formula; space group; case; expt.; functional; remark; result
TiO2(B); C2/m; (001) surface, 12.7 Å film; TiO2 (phase not stated): electron affinity 4.1 eV (from conduction band minimum versus vacuum); DFT-PBE; -; EA 4.40 eV
fluorite-type CoSi₂; -; -; -; DFT (LDA); -; "electronic DOS in a window of about ±0.2 eV centered on the Fermi energy 0.331 states/eV per atom; Fermi velocity averaged over the Fermi surface 7.727 10⁵ m/s"
WZnO₄(0 1 0) surface; P2/c, No. 13; 17.5 Å film; -; vdW-DF-cx; -; valence band maximum below the vacuum level 7.18 eV
Cs2LiGaH4F2; C2/m; -; -; GW (G0W0@PBEsol); -; calculated band gap 4.69 eV
CdZnC₂O₆; R-3, No. 148; -; -; HSE06@PBE; -; calculated band gap 5.27 eV
SnO₂; -; oxygen-site phosphorus (P_O) in a sheet, 4.17% P; -; PBEsol+D3(BJ); -; "calculated widest band gap in the vicinity of the Fermi level 1.664 eV; calculated HOMO-LUMO gap 0.417 eV"
Re2AlB2; Cmmm; (110) surface, 8.8 Å film; -; PET-MAD-S 1.6 (machine-learned potential); -; surface energy σ 2.91 J m⁻²
1T'-MoTe₂; -; atomically thin sheet, 1 layer; MoTe2 (1T' (monoclinic), P21/m): work function 4.5 eV (film, UPS); DFT-PBE; -; WF 4.42 eV
K2Se; I4/mmm; neutral Se-on-K antisite, under +1.5% of biaxial strain in the (001) plane, 24-atom cell; -; DFT-PBEsol; -; "average outward displacement of the defect's nearest neighbors 0.089 Å; largest atomic shift in the host crystal 0.441 Å"
Si₃As₄; P-43m, No. 215; -; -; RPBE; -; "polycrystalline longitudinal sound velocity 5.046 km/s; isotropic aggregate V_S 3.039 km/s; Θ_D (elastic) 353.1 K"
WS₂; P6₃/mmc, No. 194; atomically thin sheet, 1 layer; WS2 (R3m): electron affinity 3.62 eV (film, 1 layer, inverse photoemission with UPS); r2SCAN+rVV10; -; EA 3.95 eV
MoHfN₂; P-6m2, No. 187; -; -; vdW-DF-C09; doubtful: it includes the strain energy of another functional's geometry; ΔH_f -1.30 eV/atom
CdCl₂; R-3m, No. 166; atomically thin sheet, 1 layer; -; DFT (LDA); -; valence band maximum below the vacuum level 8.20 eV
SnMg₂O₄(1 0 0) surface; Pbam, No. 55; 13.0 Å film; -; hybrid DFT (HSE06); -; valence band maximum below the vacuum level 7.61 eV
zinc-blende GaP(1 1 0) surface; -; 11.5 Å film; ionisation energy 5.98 eV (single crystal, (110) face, 1x1 surface); DFT-PBE; -; valence band maximum below the vacuum level 5.36 eV
ZB InAs(1 1 0) surface; -; 8.6 Å film; -; DFT-PBEsol; -; "average nearest-neighbour interatomic distance 2.620 Å; separation of the film's two opposite outermost atomic planes 7.024 Å; shortest interatomic distance 2.607 Å"
Cr; -; (111) surface slab, about 7 Å thick, with Mn for the outermost Cr; -; DFT (r2SCAN); doubtful; total magnetic moment per atom 0.41 Bohr magnetons per atom
3C-SiC(1 1 0) surface; F-43m, No. 216; 9.2 Å film, hydrogen-capped; -; DFT-PBEsol; -; surface formation energy with respect to the bulk and H₂ molecules -0.059 J m⁻²
K6Cl5Br; P2/m; -; -; MACE-MPA-0 (machine-learned potential); -; ΔH_f -2.03 eV/atom
quartz-type GeO₂; -; -; formation enthalpy -550 kJ/mol, or -1.9 eV/atom (298 K, thermochemical tables); DFT (LDA); doubtful: it includes the strain energy of another functional's geometry; ΔH_f -1.84 eV/atom
SnZrSe₃S; -; atomically thin sheet; -; hybrid DFT (HSE06); -; calculated band gap 0.44 eV
Al₅Mo(10-10) surface; P6₃22, No. 182; 8.5 Å film; -; DFT-PBEsol; doubtful: it includes the strain energy of another functional's geometry; surface energy σ 2.11 J m⁻²
AlTlSSe; R3m, No. 160; neutral vacancy on the selenium sublattice (V_Se), 28-atom cell, from the pure elements; -; DFT-PBEsol; -; defect formation enthalpy ΔH_f 1.83 eV
Bi₂VMn; P-3m1, No. 164; -; -; DFT-PBE; -; "lattice parameter along the a axis 4.199 Å; lattice parameter c 6.025 Å; density 9.457 g/cm3; average nearest-neighbour interatomic distance 2.852 Å; shortest interatomic distance 2.850 Å"